Calculated properties

cubic Ni3RuSi8 in Pm-3m was studied in DFT-r2SCAN (remark: doubtful), where its average DOS within approximately ±0.4 eV of the Fermi level equals 0.195 states/eV per atom.
Within vdW-DF-cx, an orthorhombic IrPtSi2(100) slab in Pmn21 (7.1 Å thick film) is found to have an average DOS within approximately ±0.4 eV of the Fermi level of 0.444 states/eV per atom.
Within DFT (LDA), a neutral Ga vacancy defect (Vac_Ga) (site 2 of 2) in monoclinic InAlGa2O6 in Cm (simulation box of 30 atoms) is found to have a net spin magnetisation per cell of 3 μB and a maximum atom-resolved spin moment of 0.617 μB.
NiAs-type MoN in P63/mmc was studied in PET-MAD-S 1.6 (machine-learned potential), where its average volume per atom equals 10.0 Å3/atom. Experiment gives MoN (P63mc) a volume of 10.01 Å³/atom (diffraction).
The (0001) surface of α-Zr in P63/mmc (12.8 Å film) was studied in DFT-PBEsol, where its work function Φ equals 4.31 eV. As measured, Zr (P63/mmc) has a work function of 4.12 eV (thermionic emission).
an alpha-CsCl(110) slab in Pm-3m (11.5 Å thick film) was studied in HSE06@PBE, where its IP equals 6.43 eV. In the lab, CsCl (Pm-3m) shows an ionisation energy of 7.71 eV (photoelectric threshold).
orthorhombic Ni2PdAu in Pmm2 was studied in revPBE, where its computed energy band gap equals 0.00 eV.
A neutral Se vacancy defect (Vac_Se) (site 3 of 4) in orthorhombic ordered W0.75Mo0.25Se2 in Pmm2 (vs. pure elements, 24 atoms/cell) was studied in SevenNet-0 (machine-learned potential) (remark: doubtful: it includes the strain energy of another functional's geometry), where its formation energy E_f equals 2.79 eV.
A freestanding sheet of rhombohedral Sn2BiNbO6 in R3 (1L) was studied in rev-vdW-DF2, where its hole conductivity effective mass (directional harmonic mean) equals 1.889 mₑ.
A neutral Hf-on-Ge antisite defect (Hf_Ge) in monoclinic HfTiGeSi3 in C2 (vs. pure elements, 36 atoms/cell) was studied in r2SCAN+SOC (remark: doubtful: it includes the strain energy of another functional's geometry), where its formation energy E_f equals 1.14 eV.
Within DFT (LDA), a neutral native S interstitial (S_i) in 1T-TiS2 (27-atom supercell at +1% (0001) epitaxial strain) is found to have a computed energy of the lowest unoccupied state relative to the highest occupied state of 0.000 eV.
tetragonal Ru2CoPtAl4 in P4/mmm was studied in PET-OMat-S (machine-learned potential), where its average volume per atom equals 13.4 Å3/atom.
a MnP-type CrP(001) slab in Pnma (11.9 Å thick film) was studied in DFT-PBE (remark: doubtful), where its average DOS within approximately ±0.2 eV of the Fermi level equals 1.087 states/eV per atom.
Within optB88-vdW, a tetragonal CsScF4(100) slab in I-4m2 (16.2 Å thick film) is found to have an IP of 8.18 eV.
Within WC, cubic antiperovskite Ca3PbO is found to have a formation energy of -1.73 eV atom⁻¹.
Within DFT-PBE, an alpha-GeTe(11-20) slab (16.9 Å thick film) is found to have an electron affinity of 4.10 eV. When GeTe (R3m) is measured, the electron affinity is 4.2 eV (2e+20 carriers per cm³, from Al-Al2O3-GeTe junction, tunnelling).
Within WC, a hexagonal In3Sr(0001) slab in P63/mmc (7.5 Å thick film) (remark: doubtful) is found to have an average DOS within approximately ±0.2 eV of the Fermi level of 0.518 states/eV per atom.
Within DFT-r2SCAN, a neutral Ga-on-Co antisite in Heusler Co2MnGa in Fm-3m (32-atom cell) is found to have an average DOS within approximately ±0.4 eV of the Fermi level of 0.552 states/eV per atom, a spin polarization around the Fermi energy of 20.28 %, a net spin magnetisation per cell of 36.92 μB and a maximum atom-resolved spin moment of 2.942 μB.
The (11-20) surface of ZnSiN2 in P3m1 (7.7 Å film) was studied in PET-MAD-S 1.6 (machine-learned potential), where its surface energy equals 1.22 J/m^2.
Within DFT-PBEsol, B substituting for O (4-fold site) in KNb4O5F in P4/mmm (1 in 15) is found to have an average DOS within approximately ±0.4 eV of the Fermi level of 0.335 states/eV per atom.
Within DFT-r2SCAN, Al-site Pb (Pb_Al) (site 4 of 4) in monoclinic ordered Ga0.2Al0.8As in Cm (1 out of 20) is found to have a net spin magnetisation per cell of 0.999 μB and a maximum atom-resolved spin moment of 0.094 μB.
Within WC, rhombohedral ScInAl2O6 in R3 is found to have an average volume per atom of 10.0 Å3/atom.
Within r2SCAN+rVV10, the (100) surface of HfSnO4 in C2/m (10.5 Å film) is found to have an IP of 6.26 eV.
a monoclinic In6Al(100) slab in C2/m (11.7 Å thick film) was studied in DFT-PBE, where its average DOS within approximately ±0.2 eV of the Fermi level equals 0.500 states/eV per atom.